zinc-blende boron monophosphide (F-43m); PET-OMATPES (a learned potential that was trained on r2SCAN), at its own relaxed structure and not DFT's; E_form -0.50 eV atom⁻¹ [experiment: formation enthalpy -29 kcal/mol (cubic, 295 K, from violet phosphorus)]
Sc₅Ge₃ (P6₃/mcm); BLYP; E_form -0.78 eV atom⁻¹
LuRh₂ Laves phase; r2SCAN0; E_form -0.91 eV atom⁻¹
Cs₂ZnSn₃Se₈ (P2₁2₁2₁); revPBE+D3; E_form -0.63 eV atom⁻¹
Tl₂Te (thallous telluride) (C2/c); r2SCAN+rVV10, corrected for spin-orbit coupling; E_form -0.28 eV atom⁻¹ [experiment: formation enthalpy -92 kJ/mol (298 K)]
PbFCl-type lanthanum oxide chloride; BEEF-vdW; E_form -3.27 eV atom⁻¹ [experiment: formation enthalpy -243.9 kcal/mol (298 K)]
γ'-Bi₂MoO₆; DFT (PBEsol); E_form -1.66 eV atom⁻¹
hafnium tin carbide MAX phase (P6₃/mmc); rVV10; E_form -0.67 eV atom⁻¹
half-Heusler titanium nickel stannide; r2SCAN, corrected for spin-orbit coupling; E_form -0.58 eV atom⁻¹
defect chalcopyrite mercury selenogallate (I-4); r2SCAN+rVV10; E_form -0.60 eV atom⁻¹
Mg₄Nb₂O₉ (P-3c1); r2SCANh; E_form -3.02 eV atom⁻¹ [experiment: formation enthalpy -4424 kJ/mol (powder, DSC heat of reaction of MgO with Nb2O5)]
211 MAX phase Ta₂AlC; r2SCAN+D3; E_form -0.60 eV atom⁻¹
Rb₄Ge(P₂S₆)₂ (C2/c); DFT (PBEsol); E_form -0.69 eV atom⁻¹
Hf₃Ge₂ (P4/mbm); PET-MAD (a learned potential that was trained on r2SCAN), at its own relaxed structure and not DFT's; E_form -0.75 eV atom⁻¹
TlGaTe2 (I4/mcm); optB88-vdW; E_form -0.37 eV atom⁻¹
Na₂Zn₃(SeO₃)₄ (C2/c); r2SCAN0; E_form -1.32 eV atom⁻¹